First-principles data

Ga3AlN4 (space group Pm) (under biaxial strain of -2.25% in the (001) plane) was studied in HSE06@PBE, where its calculated Eg equals 3.9 eV. As measured, Ga3AlN4 (alloy, P63mc) has a band gap of 3.95 eV (film, 106 nm, 300 K, spectroscopic ellipsometry). Sr3CaV2O9 (space group P-62c) was studied in PBE+U, where its magnetic moment equals 0.0 Bohr magnetons per atom. Within PW91, Sr2Cu3O4I2 (space group I4/mmm) is found to have an atomic volume of 21 Å^3/atom. In6P5As (space group C222) (under biaxial strain of +3% in the (001) plane, other dimensions fixed) was studied in PBE+D3(BJ) (remark: doubtful: the gap is so narrow that the bands may be crossed or inverted), where its calculated direct gap Eg,dir equals 0.071 eV.